monoclinic PtNi3SiGe3 (Pm, no. 6) (-3% biaxial strain in the (001) plane) was studied in PBEsol, where its V/N equals 13 Å^3/atom.

Within SevenNet-0 (machine-learned potential), ferroelectric LiNbO3 (R3c, no. 161) is found to have a V/N of 11 Å^3/atom. Experimentally, LiNbO3 (R3c) has a volume of 10.62 Å³/atom (diffraction).

Within SevenNet-l3i5 (machine-learned potential), SrScIr4 (F-43m) is found to have a V/N of 18 Å^3/atom.

hexagonal LaPt5 (P6/mmm, no. 191) was studied in optB88-vdW, where its V/N equals 19 Å^3/atom. Measurements on it find a volume of 18.42 Å³/atom (diffraction).

tetragonal RbMg2AsSe (I-4m2, no. 119) was studied in PBEsol, where its V/N equals 32 Å^3/atom.

Within PET-OMat-S (machine-learned potential), hcp Ti (+4.5% uniaxial strain along [11-20]) is found to have a V/N of 18 Å^3/atom. Measurements on unstrained Ti (P63/mmc) find a volume of 17.66 Å³/atom (diffraction).

Within LDA, rhombohedral SrHfP2 (R-3m, no. 166) (at 1 GPa) is found to have a V/N of 21 Å^3/atom.

Within PET-OMat-S+D3(BJ) (machine-learned potential), orthorhombic AgInSeS (I2_12_12_1, no. 24) is found to have a V/N of 26 Å^3/atom.

GaB5N4P2 (Amm2) was studied in rev-vdW-DF2, where its V/N equals 12 Å^3/atom.

monoclinic LiBO2 (-2.25% uniaxial strain along [001]) was studied in CHGNet 0.3.0 (machine-learned potential) (remark: doubtful: it relaxed to a cell whose proportions differ from the given one's by over 8%), where its V/N equals 10 Å^3/atom. In experiments on unstrained LiBO2 (P21/c), the volume is 9.26 Å³/atom (diffraction).

rhombohedral Ge2Sb2STe4 (R3m, no. 160) was studied in vdW-DF-C09, where its V/N equals 29 Å^3/atom.

Within PBE, cubic W6Fe2Co4B (Fd-3m, no. 227) is found to have a V/N of 13 Å^3/atom.

ceria (CeO2) (Fm-3m, no. 225) was studied in PBE+D3, where its V/N equals 13 Å^3/atom. Experimentally, it has a volume of 13.20 Å³/atom (diffraction).

tetragonal Ge2CO2 (I-4m2, no. 119) (-3% biaxial strain in the (001) plane) was studied in PBE+D3, where its V/N equals 12 Å^3/atom.

Within PBEsol, rhombohedral InGaZnO4 (R3m, no. 160) (-1% uniaxial strain along [0001]) is found to have a V/N of 12 Å^3/atom.

Within SevenNet-l3i5 (machine-learned potential), HfC (P63mc) is found to have a V/N of 15 Å^3/atom.

Within PBE, orthorhombic ordered Sn0.5Si1.5GeC (Cmm2, no. 35) is found to have a V/N of 17 Å^3/atom.

Within rigid-ion Morse (force field), monoclinic ordered Sn0.5Ge0.5O2 (P2_1/c, no. 14) (+2% biaxial strain in the (001) plane) is found to have a V/N of 11 Å^3/atom.

Within PBE+D3(BJ), trigonal MoSeTe (P3m1, no. 156) is found to have a V/N of 22 Å^3/atom.

orthorhombic ordered Zr0.25Ti0.75Si (Pmc2_1, no. 26) (Pmc21 order with 30% unlike pairs) was studied in PBEsol, where its V/N equals 15 Å^3/atom.

Within PET-OMat-S+D3(BJ) (machine-learned potential), CsRb3H4 (Pm-3m) is found to have a V/N of 28 Å^3/atom.

Li2ScTaS4 (P2/m) (-1.5% uniaxial strain along [010]) was studied in PBE, where its V/N equals 17 Å^3/atom.

Within LAK, cubic TiO2 (Fd-3m, no. 227) (+2.4% biaxial strain in the (001) plane) is found to have a V/N of 25 Å^3/atom. Measurements on unstrained TiO2 (P42/mnm) find a volume of 10.40 Å³/atom (diffraction).

tetragonal AgCuSn (I4mm, no. 107) (at 16 GPa) was studied in r²SCAN, where its V/N equals 16 Å^3/atom.

tetragonal Ge2Si (I-4m2, no. 119) was studied in PBEsol, where its V/N equals 22 Å^3/atom.

Within r²SCAN, scheelite-type KTcO4 (I4_1/a, no. 88) (at 6 GPa) is found to have a V/N of 14 Å^3/atom. Experiment gives KTcO4 (I41/a) at ambient pressure a volume of 16.99 Å³/atom (diffraction).

Within PBEsol, Sc2YInN4 (Pmm2) is found to have a V/N of 12 Å^3/atom.

tetragonal Au2Cu2InSn (I4mm, no. 107) was studied in PET-OMAD-S (machine-learned potential), where its V/N equals 18 Å^3/atom.

TaNbC2 (Pmm2) was studied in LDA, where its V/N equals 11 Å^3/atom.

Within PET-OMat-S (machine-learned potential), In2GaAlSb4 (P1) is found to have a V/N of 33 Å^3/atom.

cubic perovskite BaTiO3 was studied in PBE, where its V/N equals 13 Å^3/atom. In experiments on it, the volume is 12.89 Å³/atom (diffraction).

Within PBE, tetragonal Sr2MnO4 (I4/mmm, no. 139) (-0.8% biaxial strain in the (001) plane) is found to have a V/N of 13 Å^3/atom. In experiments on unstrained Sr2MnO4 (I4/mmm), the volume is 12.80 Å³/atom (diffraction).